Calculated properties

- Ag5SnSb (space group P4/mmm): r²SCAN volume 21 Å³ per atom
- Ge3Si11 (space group R3m), +0.8% uniaxial strain along [1-100]: Tersoff (force field) volume 21 Å³ per atom
- PdAu₂Sn₄ (space group R3̄m): PET-MAD-S 1.6 (machine-learned potential) volume 23 Å³ per atom
- beta-Ti₃Au: PBEsol+SOC volume 16 Å³ per atom [observed: volume = 16.54 Å³/atom (diffraction)]
- MgNi2Al (space group P4/mmm): MACE-MPA-0 (machine-learned potential) volume 13 Å³ per atom
- HfPd₃Zn₂ (space group P4/mmm): r²SCAN volume 16 Å³ per atom
- pseudocubic Si3P4 (space group P-43m), +0.75% biaxial strain in the (110) plane: r²SCAN volume 19 Å³ per atom
- Sc₂ZrPdPt₂ (space group C2/c), +2% biaxial strain parallel to (001): HSE volume 19 Å³ per atom
- BaSrTiTe₂Se₂ (space group P2₁): GGA-PBEsol volume 32 Å³ per atom
- MgYIr4 (space group F-43m): HSE volume 17 Å³ per atom
- Ni3PdGa8 (space group Pm-3m): MS-PBEl volume 16 Å³ per atom
- Ti₄GeSi (space group I422): r²SCAN volume 16 Å³ per atom
- Ag₂CuAl₃ (space group Pm): GGA-PBEsol volume 15 Å³ per atom
- SrPd₂In (space group P6₃/mmc): LDA volume 22 Å³ per atom
- In₂Ga₂AlSb₅ (space group Imm2): GGA-PBEsol volume 31 Å³ per atom
- TaNi5 (space group P-62m), -1.5% uniaxial strain along [0001]: EAM (force field) volume 12 Å³ per atom
- Cd₂Mg₃S₂Te₃ (space group R3m): AM05 volume 30 Å³ per atom
- Hf2C (space group P-3m1): PET-OMAD-S (machine-learned potential) volume 16 Å³ per atom
- RbBaSb (space group P6₃/mmc): r²SCAN volume 41 Å³ per atom
- B7N4P3 (space group I-4m2): r²SCAN volume 8 Å³ per atom
- TiAg₂In (space group P4mm): HSE volume 18 Å³ per atom
- Cd2Hg4Se5S (space group Cm): r²SCAN volume 29 Å³ per atom
- FePtNi₂ (space group F222): r²SCAN volume 12 Å³ per atom
- LaPt₅P (space group P4/mmm): LDA volume 17 Å³ per atom